Calculations on Y<sub>2</sub>Ni<sub>2</sub>Ga [Immm] with r²SCAN+rVV10 yield a volume per atom of 18.1 Å³ per atom. Calculations on InGa<sub>4</sub>BAs<sub>6</sub> [Pm] with GGA-PBEsol yield a volume per atom of 21.9 Å³ per atom. With MACE-MPA-0 (machine-learned potential), we obtain for Zr2Pd3PtSi4 [C222] a volume per atom of 15.8 Å³ per atom. With r²SCAN, we obtain for Sc<sub>4</sub>Y<sub>4</sub>As<sub>4</sub>Bi<sub>3</sub>Sb [R3m] a volume per atom of 25.5 Å³ per atom. With r²SCAN, we obtain for TiW<sub>5</sub>PtAl [Pmm2] a volume per atom of 15.6 Å³ per atom. Calculations on K4Ba4Hg4BiSb3 [P-43m] with SevenNet-l3i5 (machine-learned potential) yield a volume per atom of 38.4 Å³ per atom. With PET-MAD-S 1.6 (machine-learned potential), we obtain for HfGeSe<sub>4</sub> [I4<sub>1</sub>/a] a volume per atom of 22.8 Å³ per atom. Calculations on Sc<sub>6</sub>N<sub>5</sub> [C2/m] with SevenNet-l3i5 (machine-learned potential) yield a volume per atom of 12.8 Å³ per atom. With HSE, we obtain for Cs<sub>4</sub>BeAs<sub>2</sub> [R-3m] a volume per atom of 43.7 Å³ per atom. With MACE-MPA-0 (machine-learned potential), we obtain for Zr<sub>2</sub>Au<sub>2</sub>In [P4<sub>2</sub>/mnm] a volume per atom of 20.9 Å³ per atom. With r²SCAN, we obtain for Pd<sub>13</sub>Sn<sub>2</sub> [P-1] a volume per atom of 15.5 Å³ per atom. With GGA-PBEsol, we obtain for NbPtPd<sub>4</sub> [Cmmm] a volume per atom of 15.0 Å³ per atom. Calculations on ordered In<sub>0.5</sub>Ga<sub>0.5</sub>S<sub>0.75</sub>Se<sub>0.25</sub> [Cm] with r²SCAN+D3(BJ) yield a volume per atom of 24.7 Å³ per atom. Calculations on Na3HoCl6 [P2_1/c] with GGA-PBEsol yield a volume per atom of 24.6 Å³ per atom. Measurements on it find a volume of 25.39 Å³/atom (293 K, diffraction). With GGA-PBEsol, we obtain for SrNiO<sub>3</sub> [P6<sub>3</sub>mc] a volume per atom of 11.8 Å³ per atom. Calculations on ScAu<sub>4</sub> [I4/m] with BLYP yield a volume per atom of 19.4 Å³ per atom. With GGA-PBEsol, we obtain for HfTi4C2N3 [I4mm] a volume per atom of 10.0 Å³ per atom. Calculations on Ti<sub>6</sub>C<sub>3</sub>O<sub>2</sub> [C2/m] with HSE yield a volume per atom of 10.6 Å³ per atom. Calculations on Cu2ZnSiS3Se [Cm] with GGA-PBEsol yield a volume per atom of 18.3 Å³ per atom. Calculations on Rb2InBiI6 [Fm-3m] with r²SCAN yield a volume per atom of 49.3 Å³ per atom. Calculations on Hf<sub>3</sub>Ir<sub>3</sub>GaGe<sub>2</sub> [P-62m] with GGA-PBEsol yield a volume per atom of 16.1 Å³ per atom. Calculations on PbGa<sub>2</sub>O<sub>4</sub> [Fd-3m] with GGA-PBEsol yield a volume per atom of 12.7 Å³ per atom. In the lab, PbGa2O4 (P1) shows a volume of 15.07 Å³/atom (diffraction). Calculations on TaS2 [Cm] with r²SCAN+D3(BJ) yield a volume per atom of 19.2 Å³ per atom. When TaS2 (Fmm2) is measured, the volume is 35.06 Å³/atom (diffraction). With GGA-PBEsol, we obtain for Sr<sub>2</sub>AsI [R-3m] a volume per atom of 34.6 Å³ per atom. With r²SCAN, we obtain for Hg<sub>3</sub>TeSe<sub>2</sub> [Cmc2<sub>1</sub>] a volume per atom of 31.6 Å³ per atom. Calculations on ordered Ta<sub>0.5</sub>Nb<sub>0.5</sub>C [I4<sub>1</sub>/amd] with r²SCAN+SOC yield a volume per atom of 11.2 Å³ per atom. Calculations on RaGa<sub>2</sub>Br<sub>6</sub> [R3] with r²SCAN+D3(BJ) yield a volume per atom of 37.0 Å³ per atom. Calculations on MgZnO2 [P-4m2] with SevenNet-l3i5+D3(BJ) (machine-learned potential) yield a volume per atom of 12.0 Å³ per atom. With r²SCAN, we obtain for Hf<sub>6</sub>PtTe<sub>2</sub> [P-62m] a volume per atom of 21.0 Å³ per atom. With r²SCAN, we obtain for InGaCuO<sub>4</sub> [Cm] a volume per atom of 11.6 Å³ per atom. With r²SCAN, we obtain for Zr2TiZn3 [P4/mmm] a volume per atom of 17.3 Å³ per atom. With GGA-PBEsol, we obtain for ordered CoPtNi<sub>2</sub>Si<sub>1.5</sub>Ge<sub>0.5</sub> [I4mm] a volume per atom of 12.0 Å³ per atom.